Formula; Symmetry; System; expt.; Functional; Remark; Volume per atom [Å3/atom]
ZnCdSe2; P63mc; under biaxial strain of +3% in the (0001) plane; -; PET-OMat-S (machine-learned potential); -; 27.8
Sn4SSe2Te; Pmm2; under biaxial strain of +1% in the (001) plane; -; PET-MAD-S 1.6 (machine-learned potential); -; 29.3
B2AsSb; P-4m2; -; -; MACE-MPA-0 (machine-learned potential); -; 16.0
Pb2ScKO6; Amm2; -; -; r²SCAN; -; 15.3
Ga4PSb3; Pmm2; -; -; r²SCAN; -; 26.5
Bi3Zr5P; P63/mcm; -; -; GGA-PBE; -; 22.5
Ge3Sn3N8; Pm; uniaxially strained by -2% along [001]; -; GGA-PBE; -; 14.7
AlCuI3Br; Cm; -; -; LDA; -; 28.5
cubic cesium lead chloride; Pm-3m; -; volume 35.22 Å³/atom (diffraction); GGA-PBE; -; 37.9
Zr3HfO8; Cm; -; -; MACE-MPA-0+D3(BJ) (machine-learned potential); -; 15.0
InSc3N4; Pm-3m; -; -; SevenNet-0 (machine-learned potential); -; 11.9
AlCuCo; F-43m; under biaxial strain of +0.5% in the (111) plane; -; EAM (force field); -; 15.3
ZrSi5N8; Pm; -; -; MACE-MPA-0 (machine-learned potential); -; 11.6
Mo3WS8; Imm2; under biaxial strain of +1% in the (010) plane; -; PBE+D3(BJ); -; 17.6
MnMoO4; Cmmm; -; MnMoO4 (C2/m): volume 14.23 Å³/atom (diffraction); RPBE; doubtful; 11.2
Zr3Hf2O10; R-3m; at p = 2 GPa; -; GGA-PBEsol; -; 10.6